Simulation summary

DFT (r2SCAN) run on CdSbS2Br [C2/m] finished: formation energy from the elements = -0.68 eV per atom
PET-OMAD-S (machine-learned potential) run on TaNbCN [P4/mmm], +1.5% uniaxial strain along [001] finished: energy relative to the unstrained structure = 4.065 meV atom⁻¹, uniaxial stress σ (positive in tension) = 7.854 GPa
DFT (PBE) run on Cr4ZnSiC2 [P-6m2] finished: density of states within about 0.2 eV of the Fermi energy = 0.688 states/eV per atom
rVV10 run on Bi5AsSe3Te3 [P3m1] finished: formation energy from the elements = -0.26 eV per atom
LDA (VWN) run on TiWNiCu [P4mm] finished: density of states within about 0.2 eV of the Fermi energy = 0.757 states/eV per atom, ⟨vF⟩ = 2.579 10⁵ m/s
PET-OMat-S (machine-learned potential) run on Pd5InP [P4/mmm] finished: atomic volume = 15.9 Å³ per atom
DFT (PBEsol) run on YHfZr3AlN2 [P3m1], pressurized to 5 GPa finished: a-axis lattice constant = 3.198 Å, c-axis length = 15.13 Å, density = 7.386 g cm⁻³, average nearest-neighbor distance = 2.434 Å, minimum first-shell distance around N = 2.199 Å, longest N–neighbour distance in the first coordination sphere = 2.259 Å
DFT (PBEsol) run on AlB2P2As [Imm2], -1% uniaxial strain along [010] finished: energy relative to the unstrained structure = 1.075 meV atom⁻¹, uniaxial stress σ (positive in tension) = -2.251 GPa
DFT (PBE) run on tin(IV) selenide, atomically thin sheet, uniaxial ΔL/L0 = -1.2% along the in-plane direction orthogonal to a shortest lattice vector finished: energy relative to the unstrained structure = 1.117 meV atom⁻¹, uniaxial membrane stress (negative in compression) = -0.684 N/m
rev-vdW-DF2 run on HfNb2N3 [P2/m], pressurized to 15 GPa finished: density of states within about 0.4 eV of the Fermi energy = 0.386 states/eV per atom
DFT (PBE) run on germania [C2221] (remark: doubtful) finished: reciprocal of the direction-averaged inverse hole effective mass = 4.363 m_e
PBE+D3(BJ) run on WMoS2Se2 [P-6m2], +0.75% [1-100] uniaxial strain (remark: without LO-TO splitting) finished: highest phonon wavenumber at q = 0 (without LO–TO splitting) = 423 cm-1
SevenNet-0 (machine-learned potential) run on wurtzite ZnS [P63mc], -1% biaxial strain in the (0001) plane finished: energy relative to the unstrained structure = 1.770 meV atom⁻¹, mean biaxial stress (tension positive) = -1.410 GPa
DFT (PBE) run on PbBi2Te4 [I-4m2] finished: density = 7.258 g cm⁻³, average nearest-neighbor distance = 3.143 Å, a-axis lattice constant = 6.380 Å, c-axis length = 12.77 Å, Pb-site bond length averaged over the 6 nearest neighbours = 3.215 Å [lab value: PbBi2Te4 (trigonal, R-3m): density 7.92 g/cm³]
DFT (LDA) run on tetragonal germanium(IV) sulfide [I-42d] (remark: doubtful) finished: reciprocal of the direction-averaged inverse hole effective mass = 0.512 m_e
DFT (PBE) run on PbZnSe2, atomically thin sheet, +1.5% in-plane biaxial strain (remark: doubtful) finished: electron affinity = 5.19 eV
DFT (PBEsol) run on As2Se3, sheet finished: electron affinity = 3.80 eV
PBE+U run on Co2OTe [P21/m] finished: density of states within about 0.2 eV of the Fermi energy = 0.386 states/eV per atom, highest spin magnetic moment among all atomic sites = 2.280 μ_B
SevenNet-0 (machine-learned potential) run on gallium(III) arsenide, +1% biaxial strain parallel to (001) finished: softest optical mode frequency at q = 0 (negative if unstable) = 214.4 cm-1
MACE-MPA-0 (machine-learned potential) run on BaMnO3 [P63cm] finished: atomic volume = 14.6 Å³ per atom [lab value: volume 13.46 Å³/atom (diffraction)]
WC run on VCo2Si [Fm-3m] (remark: doubtful: it includes the strain energy of another functional's geometry) finished: formation energy from the elements = -0.47 eV per atom
PET-OMat-S (machine-learned potential) run on rock-salt VN [Fm-3m] finished: atomic volume = 8.8 Å³ per atom [lab value: volume 8.82 Å³/atom (293 K, diffraction)]
DFT (PBE) run on CdZnTe2 [P3m1] finished: atomic volume = 32.9 Å³ per atom
DFT (LDA) run on LaSb2As3 [P-6m2], +0.75% biaxial strain parallel to (10-10) finished: calculated energy band gap = 0.00 eV